Calculated properties

At the r2SCAN+rVV10 level, copper cobalt telluride (CuCoTe4) (P21/c) shows a volume of 22.2 Å³/atom. At the PBE level, Se (I41/acd) shows a volume of 50.9 Å³/atom. When Se (P21/c) is measured, the volume is 28.47 Å³/atom (173 K, diffraction). According to HSEsol, CsLuSiS4 (C2/m) has a volume of 27.8 Å³/atom. According to r2SCAN+rVV10, lanthanum ruthenium iodide (La8Ru4I3) (R-3m) has a volume of 33.0 Å³/atom.